Computed values

Within AM05, Cl(O) in a sheet of nickel dioxide (NiO2) (1/24 substitution) (remark: doubtful: it includes the strain energy of another functional's geometry) is found to have a substitution energy of 0.90 eV.
Cl(Se) (site 7 of 7) in a sheet of ordered SnS0.25Se1.75 (1/21 substitution) was studied in SCAN+rVV10 (remark: doubtful), where its WF equals 5.13 eV.
tetragonal Tb2BiO2 (101) (I4/mmm) (d_slab = 3.7 Å) was studied in BEEF-vdW, where its WF equals 3.61 eV.
monoclinic RbLiZnO2 (C2/m) was studied in r²SCAN+D4, where its computed max. energy gap near E_F equals 2.875 eV and its computed gap between the highest occupied and lowest unoccupied levels equals 2.875 eV.
Ge(Sb) in hexagonal Hf4AlC2Sb (P-6m2) (1/4 substitution) was studied in DFT-r2SCAN, where its substitution energy equals -0.32 eV.
Within DFT-PBEsol, rhombohedral NiAg2Cu4 (11-20) (R3m) (d_slab = 6.6 Å) is found to have a γ_surf of 1.47 J/m^2.
hexagonal Hf2CrB6 (10-10) (P6/mmm) (d_slab = 9.2 Å) was studied in DFT-r2SCAN (remark: doubtful: it includes the strain energy of another functional's geometry), where its γ_surf equals 3.15 J/m^2.
Within DFT-HSE06, tetragonal Ni5Cu (110) (P4/mmm) (d_slab = 3.5 Å) is found to have a WF of 4.61 eV.
orthorhombic ordered BaSn0.5Ge0.5 (010) (Amm2) (d_slab = 5.2 Å) was studied in DFT-r2SCAN, where its N(E) within ~0.2 eV of E_F equals 0.327 states/eV per atom.
Within DFT-r2SCAN, triclinic K2LiAgTiS4 (P1) is found to have a strong-absorption onset (α = 10 μm⁻¹) of 2.604 eV, a reflectance at 589 nm of 19.13 %, an optical constant n at 589 nm of 2.508, an imaginary part of the refractive index at 589 nm of 0.315, an optical constant n at 193 nm of 1.752 and an imaginary part of the refractive index at 193 nm of 1.255.
Within DFT-r2SCAN, monoclinic U2SbAsSe2 (010) (P21/m) (d_slab = 6.0 Å) is found to have a computed bandgap of 0.00 eV.
Within DFT-r2SCAN, monoclinic Sr2Pt2In (C2/c) is found to have a lattice parameter along the a axis of 10.35 Å, a lattice constant b of 6.009 Å, a unit cell dimension c of 8.322 Å, a calculated density of 8.971 g/cm^3, a mean NN distance of 2.913 Å and an angle β between the conventional lattice vectors a and c of 103.3 degrees. In the lab, it shows a = 10.268, b = 5.99, c = 8.303 Å (on the paper's own axes).
Within PET-OMat-S (machine-learned potential), LaLu2NiAl3Ge2 (Amm2) is found to have a V/N of 19.7 Å³/atom.
monoclinic Hf6C3N2O (100) (C2/m) (d_slab = 20.5 Å) was studied in DFT (LDA), where its N(E) within ~0.2 eV of E_F equals 0.255 states/eV per atom.
The (11-20) surface of CrTiHfN3 (P3m1) (4.6 Å film) was studied in DFT-PBEsol (remark: not the ground state), where its WF equals 3.80 eV.
tetragonal SrRhCoAs2 (100) (I-4m2) (d_slab = 5.9 Å) was studied in DFT-PBEsol, where its γ_surf equals 1.20 J/m^2.
Within r²SCAN+rVV10, Zn(Pt) (q = 0) (site 2 of 5) in tetragonal Pt12AgZn3 (P4/mmm) (calculated in a cell of 32 atoms) is found to have a N(E) within ~0.4 eV of E_F of 0.704 states/eV per atom.
tetragonal Ba2Pb2TaNb3O12 (I4mm) was studied in BEEF-vdW, where its N(E) within ~0.4 eV of E_F equals 0.315 states/eV per atom.
monoclinic Ti4TaAl5 (110) (P2/m) (d_slab = 7.7 Å) was studied in PET-OMat-S (machine-learned potential), where its γ_surf equals 1.97 J/m^2.
Au(Pd) in trigonal LuPdAs (P31m) (1/9 substitution) was studied in r²SCAN+rVV10, where its substitution energy equals 1.19 eV.
V(Sb) (q = 0) (site 2 of 2) in tetragonal ordered LaP0.2Sb0.8 (I4/mmm) (calculated in a cell of 30 atoms) was studied in DFT (LDA), where its N(E) within ~0.4 eV of E_F equals 0.317 states/eV per atom.
orthorhombic CoNi3 (100) (Imm2) (d_slab = 6.1 Å) was studied in DFT-HSE06, where its computed bandgap equals 0.00 eV.
Within DFT-HSE06, WHfTe2S2 (Cm) is found to have a computed bandgap of 0.00 eV.
A neutral In interstitial in La5InTe4 (I4/m) (30-atom cell) was studied in DFT-r2SCAN, where its N(E) within ~0.4 eV of E_F equals 0.523 states/eV per atom.
trigonal La6Co2Pd (11-20) (P-31m) (d_slab = 13.9 Å) was studied in DFT-r2SCAN, where its computed bandgap equals 0.00 eV.
Within DFT-PBEsol, tetragonal LaMnIn5 (P4/mmm) is found to have a N(E) within ~0.4 eV of E_F of 0.612 states/eV per atom, an electron spin polarization in an energy window around E_F of -28.09 % and a maximum local spin moment of 3.084 Bohr magnetons.
monoclinic Mg3Sn2ZnO6 (Pm) was studied in SCAN, where its computed max. energy gap near E_F equals 2.323 eV and its computed gap between the highest occupied and lowest unoccupied levels equals 2.323 eV.
trigonal CsCaSbBr6 (11-20) (P312) (d_slab = 11.0 Å) was studied in DFT-HSE06, where its computed minimum direct energy gap equals 3.592 eV.
Within DFT-HSE06, tetragonal Co2NiGa3 (P4/mmm) (remark: doubtful: it includes the strain energy of another functional's geometry) is found to have a heat of formation of -0.18 eV per atom.
hexagonal Cd3S2Se (10-10) (P63mc) (d_slab = 3.6 Å) was studied in HSE12s, where its computed bandgap equals 2.82 eV.
Within r²SCAN+rVV10, Mn substituting for Cd (site 2 of 4) in Mg2Cd4S5Se (Cm) (1 in 12) is found to have a net spin magnetic moment per cell of 5 Bohr magnetons and a maximum local spin moment of 4.391 Bohr magnetons.
trigonal Au3Ag3In2 (P3m1) was studied in DFT-r2SCAN (remark: doubtful), where its N(E) within ~0.2 eV of E_F equals 0.318 states/eV per atom.